formula	space group	case	functional	volume [Å3/atom]	expt.
CaIrO3-type MgSiO3	-	-	SCAN+rVV10	8.0	MgSiO3 (Pbca): volume = 10.42 Å³/atom (diffraction)
HfZrCoNi	Amm2	-1% biaxial strain in the (001) plane	DFT-PBEsol	15.6	-